PET-OMat-S (machine-learned potential) predicts that CdFeC2O6 in R-3, #148 (remark: without LO-TO splitting) has a highest optical phonon frequency at Γ of 1363 cm^-1. MACE-MPA-0+D3(BJ) (machine-learned potential) predicts that platinum(IV) sulfide in P-3m1, #164 (ε = +3% along [1-100], all other strain components zero) (remark: doubtful: it relaxed to a cell whose proportions differ from the given one's by over 8%; without LO-TO splitting) has a highest optical phonon frequency at Γ of 316 cm^-1. In the lab, PtS2 (P-3m1) shows a highest zone-centre phonon of 343 cm⁻¹ (film, Raman). PBE predicts that an atomically thin sheet of ordered W0.5Mo0.5S2 (remark: without LO-TO splitting) has a highest optical phonon frequency at Γ of 447 cm^-1. PET-OMat-S (machine-learned potential) gives TaCrMo4N6 in P3m1, #156 (remark: without LO-TO splitting) a highest optical phonon frequency at Γ of 544 cm^-1.